Calculated properties

When BiTeI (space group No. 156) is calculated with revTPSS, the ΔH_f is -0.4 eV/atom. Experimentally, it has a formation enthalpy of -82.58 kJ/mol (298 K, EMF data of Aliev and Babanly 2008). When eta-TiNi3 (space group P63/mmc) is calculated with revTPSS, the C33 is 424 GPa, the C44 is 99.0 GPa and the C66 is 118 GPa.